Computed values

ordered Ga0.4Al0.6Sb (Cm) by DFT (PBE) → calculated Eg^dir 0.584 eV
ordered AlP0.4As0.6 (I-4m2) by DFT (PBEsol) → calculated Eg^dir 1.469 eV
CdCl2 (R-3m), sheet, 3 layers by PBE0@PBE → calculated Eg^dir 5.725 eV [experimental value: bulk CdCl2 (R-3m): band gap 6.4 eV (single crystal, near-normal-incidence reflectance)]
AlN (aluminum nitride), (001) surface slab, approximately 10 Å thick by PBE0@PBE → calculated Eg^dir 5.109 eV
ordered LiCl0.5Br0.5(110) slab (P4/mmm), 16.0 Å thick film by DFT (PBEsol) → calculated Eg^dir 5.369 eV
GaBAs2 (R3m), (11-20) surface, 7.5 Å film by DFT (PBE) → calculated Eg^dir 1.006 eV
Sb2SSeTe (R3m), sheet, 2 layers by HSE06@PBE → calculated Eg^dir 0.683 eV
CdS (cadmium sulphide), (11-20) surface slab, approximately 8 Å thick by HSE03 → calculated Eg^dir 2.725 eV
LiGaS2 (lithium gallium sulfide) (P3m1) by DFT (PBE) → calculated Eg^dir 0.652 eV [experimental value: LiGaS2 (Pna21): band gap 4.15 eV]
ReVS3Te (Pmn21) by PBE+rVV10L → calculated Eg^dir 0.740 eV
BNbO4 (I41/amd), (110) surface, 8.9 Å film by DFT (PBEsol) → calculated Eg^dir 2.551 eV
theta-aluminum oxide by PBE0@PBE → calculated Eg^dir 7.386 eV [experimental value: Al2O3 (R-3c): band gap 8.8 eV]
AgReO4 (I41/a), (001) surface, 11.3 Å film by HSE06@PBE → calculated Eg^dir 3.924 eV
3C-SiC (F-43m), (110) surface, 6.2 Å film, hydrogen-capped by rSCAN → calculated Eg^dir 2.858 eV [experimental value: bulk SiC (3C, F-43m): smallest direct gap 5.8 eV (X5v-X1c critical point transition, assigned with band calculation, reflectivity)]
anatase titania(110) slab, 8.0 Å thick film by DFT (PBE) → calculated Eg^dir 2.597 eV [experimental value: bulk TiO2 (anatase, I41/amd): smallest direct gap 3.5 eV]
ordered Ga0.5Al0.5N (R-3m) by PBE+D3(BJ) → calculated Eg^dir 2.907 eV